DFT results

SnGeSSe (Pm, No. 6)
functional: HSE06
computed smallest direct gap: 1.294 eV

Sn2Pb2HgS5 (Cm, No. 8), in the Sn2Pb2HgSe5 lattice
functional: r²SCAN
remark: doubtful: a control may not isolate what it is meant to, or may not be quite as described
computed smallest direct gap: 0.654 eV

LiAg2PCl6 (R3, No. 146)
functional: HSE06+D3
computed smallest direct gap: 4.449 eV

SnO2 (Pbca, No. 61)
functional: HSE06
computed smallest direct gap: 3.021 eV
measured: SnO2 (rutile, P42/mnm): band gap = 3.8 eV (powder, UV-vis-NIR diffuse reflectance)